compound; symmetry; theory; optical dielectric constant calculated with r2SCAN; observed
orthorhombic BeP2O6; Fdd2; r2SCAN meta-GGA; 2.00; -
rhombohedral Ni2Zr3S6; R3; r2SCAN meta-GGA; 17.28; -
orthorhombic Ta3O7F; Cmm2; r2SCAN meta-GGA; 5.04; -
triclinic CsNaAs2O6; P1; r2SCAN meta-GGA; 2.44; -
cubic KAlO2; -; r2SCAN meta-GGA; 2.49; -
rhombohedral Cs2HBr; R-3m; r2SCAN meta-GGA; 2.68; -
orthorhombic Li3BeO(PO4); Pna2_1; r2SCAN meta-GGA; 2.58; -
orthorhombic LiSrAs; Pnma; r2SCAN meta-GGA; 7.64; -
rhombohedral Cu3ScS3; R-3; r2SCAN meta-GGA; 10.28; -
orthorhombic BiSn2Se2Br3; Cmc2_1; r2SCAN meta-GGA; 7.53; -
triclinic LiCuTiBr6; P1; r2SCAN meta-GGA; 6.54; -
tetragonal CaC2; I4/mmm; r2SCAN meta-GGA; 3.77; -
rhombohedral LuBi(BO3)2; R-3; r2SCAN meta-GGA; 3.89; -
pyrite-type PtO2; -; r2SCAN meta-GGA; 12.60; -
ilmenite-type CuVO3; R-3; r2SCAN meta-GGA; 18.15; -
KAgF4; I4/mcm; r2SCAN meta-GGA; 2.38; -
epsilon-GaSe; -; r2SCAN meta-GGA; 6.86; electronic permittivity 6.73 (ε, in the basal plane, infrared reflectivity)
Rb2NaBiF6; Fm-3m; r2SCAN meta-GGA; 2.21; -
LiGe2BN4; Pc; r2SCAN meta-GGA; 5.05; -
orthorhombic Ba3SiO3; Cmce; r2SCAN meta-GGA; 7.09; -
BC2N; Pm; r2SCAN meta-GGA; 8.38; -
CuPt-type In0.5Ga0.5P; -; r2SCAN meta-GGA; 9.71; -
α-Li3AlH6; -; r2SCAN meta-GGA; 3.47; -
orthorhombic Cs2LiGaP2; Ibam; r2SCAN meta-GGA; 6.37; -
CsSiI3; R3m; r2SCAN meta-GGA; 7.91; -
orthorhombic TlZnCl3; Cmcm; r2SCAN meta-GGA; 4.22; -
tetragonal Si3O4Br2Cl2; I4_1; r2SCAN meta-GGA; 2.02; -
hexagonal CaCuP; P6_3/mmc; r2SCAN meta-GGA; 11.47; -
monoclinic Mg3H(BH4)5; Cc; r2SCAN meta-GGA; 2.37; -
monoclinic BPO4; Pc; r2SCAN meta-GGA; 2.50; BPO4 (tetragonal I-4): electronic permittivity 2.7 (single crystal, in the basal plane, 300 K, FTIR reflectivity)
RbBS3; P21/c; r2SCAN meta-GGA; 3.72; -
K2NiF4-type Ba2PbO4; -; r2SCAN meta-GGA; 4.63; -